First-principles data

| compound | space group | system | functional | remark | result | experiment |
|---|---|---|---|---|---|---|
| VW3 intermetallic | P4/mmm | - | vdW-DF3-opt2 | - | calculated E_gap 0.0 eV | - |
| Cs2La2ZnCdTe6 | Amm2 | - | WC | doubtful: it includes the strain energy of another functional's geometry | enthalpy of formation -1.1 eV per atom | - |
| NiCN2 | R-3m | - | PET-OMat-S (machine-learned potential) | - | atomic volume 10 Å³/atom | NiCN2 (P63/mmc): volume = 9.98 Å³/atom (293 K, diffraction) |
| indium gold antimonide (InAu2Sb) | Pm | - | DFT-PBEsol | - | bulk modulus B_0 95 GPa | - |
| Cd3ZnTe4 | Amm2 | - | DFT-r2SCAN | - | enthalpy of formation -0.6 eV per atom | - |
| TiTaWCu intermetallic | F-43m | - | PET-MAD-S 1.6 (machine-learned potential) | - | bulk modulus B_0 170 GPa | - |
| Hf2Zr2S3Se5 | P3m1 | -1.5% isotropic strain within the (0001) plane | rVV10 | without LO-TO splitting | highest-frequency Γ mode without LO–TO splitting 316 cm-1 | - |
| CdI2Cl | C2 | - | DFT-HSE06 | - | calculated E_gap 2.8 eV | - |
| tantalum silver chloride (Ta2AgCl12) | P-1 | - | HSE06+D3(BJ) | - | calculated E_gap 0.0 eV | - |
| Ba2SrSnSe3S | Pm | - | DFT-HSE06 | doubtful | reciprocal of the direction-averaged inverse hole effective mass 0.517 m₀ | - |
| In2Ga3N3As2 | R3m | - | MACE-MPA-0 (machine-learned potential) | - | G_H 21.53 GPa; Hill Young's modulus E_H 59.05 GPa; single-crystal elastic constant C11 93.25 GPa; single-crystal elastic constant C12 49.28 GPa; single-crystal elastic constant C13 75.55 GPa; single-crystal elastic constant C33 153.7 GPa | - |
| half-Heusler TiIrAs | - | - | DFT-r2SCAN | - | crystal density 10.16 g/cc; mean nearest-neighbor separation 2.557 Å; a-axis length 5.905 Å; average distance from the Ir site to its 8 nearest neighbors 2.557 Å | - |